Calculated properties

1. LiCl [F-43m]: r²SCAN+rVV10 volume per atom 20.1 A^3/atom; vs measured: LiCl (Fm-3m): volume 17.00 Å³/atom (diffraction)
2. B6Ca2O11 [No. 100], (100) face: r2SCAN meta-GGA γ_surf 0.67 J m⁻²
3. CuNiO3Zn [No. 2]: r²SCAN+U calculated smallest direct gap 0.73 eV
4. HfPd6Zr [No. 166]: r2SCAN meta-GGA volume per atom 15.9 A^3/atom
5. CuHfO5V [No. 2]: r2SCAN meta-GGA volumetric mass density 7.29 g/cm³, decomposition energy ΔEd (compound minus competing phases) 59 meV/atom, cohesive energy 6.21 eV/atom, D(EF) 0.15 per eV per atom
6. Cd4AsPBr2 [I-42m]: AFQMC on cohesion (against r²SCAN+rVV10) AFQMC correction to the cohesive energy -0.14 eV/atom
7. Ir3Cu5 [Cmmm]: r2SCAN meta-GGA volume per atom 12.7 A^3/atom
8. AgCu2O4P [No. 2]: r²SCAN+rVV10 (remark: the magnetic order is undecided) largest site-resolved magnetic moment 0.70 Bohr magnetons, volume magnetization μ0M 0.00 T, abs((N_↑ − N_↓)/(N_↑ + N_↓)) at EF 0.00 %, energy of the lowest non-ferromagnetic order relative to the ferromagnetic state -11 meV per magnetic atom
9. Fe6Ge2Mn2ReSc [No. 156]: r2SCAN meta-GGA self-consistent anisotropy field Ba at the r2SCAN level -4.8 T, hardness parameter κ from self-consistent r2SCAN calculations 0.00, upper bound on the magnetic energy product calculated self-consistently with r²SCAN 0 kJ/m³, μ_0M (r2SCAN) 1.41 T
10. TmFePd6 [Fm-3m]: r2SCAN meta-GGA (remark: 4f moments left out) net magnetic moment μ 0.53 μB per atom
11. C14H6N6Se [No. 4]: r²SCAN+D4 net magnetic moment μ 0.00 μB per atom
12. CMo2Nb3 [No. 129]: r2SCAN meta-GGA volume per atom 15.1 A^3/atom
13. BaBi2OSe4Sr [No. 11]: r2SCAN meta-GGA calculated band-gap energy 1.00 eV
14. Cu2ZnO2 [P212121]: r²SCAN+rVV10 volumetric mass density 5.99 g/cm³, decomposition energy ΔEd (compound minus competing phases) 164 meV/atom, cohesive energy 3.95 eV/atom
15. CrO6Y2Zr [No. 14], (010) face: r2SCAN meta-GGA γ_surf 1.07 J m⁻²
16. CoMo2NiPt3 [No. 11]: r2SCAN meta-GGA enthalpy of formation -0.21 eV/atom
17. NO4Zr [No. 2]: r²SCAN+rVV10 enthalpy of formation -1.96 eV/atom
18. Be6C2MgN2 [No. 166]: r2SCAN meta-GGA enthalpy of formation -0.70 eV/atom
19. L12 TiCo3 [Pm-3m]: r2SCAN meta-GGA volume per atom 11.5 A^3/atom; vs measured: volume 11.38 Å³/atom (diffraction)
20. O4TaTc [No. 109], (112) face: r2SCAN meta-GGA γ_surf 1.60 J m⁻²
21. Zr3Cu5 [P21]: r2SCAN meta-GGA enthalpy of formation -0.14 eV/atom
22. O4SrTi3 [No. 71]: r²SCAN+U net magnetic moment μ 0.00 μB per atom
23. NNb4P3 [No. 160]: r²SCAN+rVV10 volume per atom 14.5 A^3/atom
24. Ba2CoCu2N2 [Cmce]: DFT (PBEsol) bulk modulus B0 73 GPa
25. AlN5Si3 [No. 36]: r2SCAN meta-GGA enthalpy of formation -1.23 eV/atom
26. Ge3W7 [No. 84]: r2SCAN meta-GGA enthalpy of formation 0.29 eV/atom
27. K4FeTe3 [P1]: HSE06 hybrid DFT calculated smallest direct gap 2.13 eV, volumetric mass density 3.18 g/cm³
28. C2W3 [No. 38]: r2SCAN meta-GGA net magnetic moment μ 0.00 μB per atom
29. AgLa2O4 [No. 139], (103) face: r2SCAN meta-GGA vacuum work function 4.76 eV
30. N2O3Ti4 [No. 123]: r2SCAN meta-GGA volumetric mass density 4.58 g/cm³, decomposition energy ΔEd (compound minus competing phases) 281 meV/atom, cohesive energy 6.43 eV/atom, D(EF) 0.38 per eV per atom
31. Ge2HfN4 [No. 10]: r2SCAN meta-GGA enthalpy of formation -0.69 eV/atom
32. Fe3GaGe2Sc3 [No. 189], double counting: fixed, bands: pbesol, kelvin: 600: PBEsol+DMFT at 600 K with a fixed double counting, paramagnetic calculated paramagnetic-phase band gap from dynamical mean-field theory 0.0 eV, effective mass enhancement from dynamical mean-field theory 2.87, γ per formula unit (DMFT) 106.0 mJ/(mol K²), DMFT long-time local moment along one axis in the paramagnetic state, maximum over sites 1.54 Bohr magnetons, maximum instantaneous local moment along a single axis (DMFT) 2.23 Bohr magnetons